First-principles data

VMnAl2B2 (space group Amm2) by DFT (PBE) → magnetic moment per atom 0.11 μB/atom
CdPbS2 (space group P3m1), on the lattice of CdHgS2 by B3LYP → theoretical band-gap energy 1.60 eV
HfZr2TiO8 (space group Cmmm), -1% biaxial strain in the (001) plane by DFT (PBE) (remark: without LO-TO splitting) → highest Γ-point phonon frequency 782 cm^-1
Co2Cu (space group P4/mmm) by WC → electronic density of states near the Fermi level (within about 0.2 eV) 1.351 states/eV per atom, average vF 2.547 10⁵ m/s, spin polarisation of the electronic states near the Fermi level -81.05 %, max. atomic spin moment ms 1.733 μ_B
CaLiBi (space group #129) by r2SCAN meta-GGA → minimum optical phonon frequency ω_min at the Γ point (imaginary modes negative) 59.45 cm^-1
marcasite-type OsP2 by MACE-MPA-0 (machine-learned potential) → cell volume per atom 14.8 A^3/atom [experimental value: volume = 14.45 Å³/atom (120 K, diffraction)]
MnZn2Te3 (space group #44) by DFT-LDA (remark: not the ground state) → max. atomic spin moment ms 4.079 μ_B
BaCaV2O6 (space group #187) by DFT (PBE) → calculated density 4.741 g/cm³, mean nearest-neighbour distance 2.120 Å, cell length a 5.675 Å, unit cell dimension c 4.713 Å, avg. NN distance at the V site (6 neighbors) 1.941 Å
Sc2GaN3 (space group #164) by PBEsol0 → theoretical band-gap energy 2.53 eV
YSc2AlN4 (space group #123) by MACE-MPA-0 (machine-learned potential) → formation enthalpy -1.55 eV per atom
MgCdZn2S4 (space group P3m1), -0.75% biaxial strain in the (0001) plane by HSE06+D3(BJ) → theoretical band-gap energy 2.79 eV
rutile TiO2 (space group #136), +3.6% biaxial strain in the (001) plane by r2SCAN meta-GGA → theoretical minimum direct energy gap 2.309 eV [experimental value: unstrained TiO2 (rutile, P42/mnm): smallest direct gap = 3.2 eV]
InTe (space group #12) by DFT-LDA (remark: doubtful: the gap is so narrow that the bands may be crossed or inverted) → theoretical band-gap energy 0.02 eV [experimental value: InTe (I4/mcm): band gap = 0.22 eV (polycrystal, optical absorption)]
CdZn2S3 (space group #156), -0.8% biaxial strain in the (0001) plane by DFT (PBE) → CBM effective mass 0.16 m_e
Y5Pb3 (space group #193) by r2SCAN meta-GGA → cell volume per atom 29.4 A^3/atom
Sr2ZrTiO6 (space group #123) by DFT (PBEsol) → elastic constant C33 340.2 GPa, elastic constant C44 89.82 GPa
siderite (FeCO3) (space group #167), -1.5% uniaxial strain along [1-100] by DFT (PBEsol) → cell volume per atom 9.4 A^3/atom [experimental value: unstrained FeCO3 (R-3c): volume = 9.75 Å³/atom (diffraction)]
BaCaTi2O6 (space group #225) by DFT (PBEsol) → minimum optical phonon frequency ω_min at the Γ point (imaginary modes negative) -142.8 cm^-1, ⟨ε∞⟩ 6.564, n_avg (long-wavelength limit, mean over directions) 2.562, birefringence Δn (ne − no) 0.000
ZnPbCl6 (space group #148) by WC (remark: doubtful: it includes the strain energy of another functional's geometry) → formation enthalpy -0.78 eV per atom
Mo4Se5S3 (space group #8) by PET-OMat-S (machine-learned potential) (remark: doubtful: it includes the strain energy of another functional's geometry) → formation enthalpy -0.75 eV per atom
Re2AlB2 (space group #65) by PET-OMat-S (machine-learned potential) → K0 287 GPa
Li4Cu2GeSb (space group #115) by DFT (PBE) → electronic density of states near the Fermi level (within about 0.2 eV) 0.216 states/eV per atom
FePtPdNi (space group Pmmm) by LDA (VWN) → magnetic moment per atom 1.15 μB/atom
Sr3Hf3Al2C2 (space group #115) by r2SCAN meta-GGA → electronic density of states near the Fermi level (within about 0.2 eV) 0.311 states/eV per atom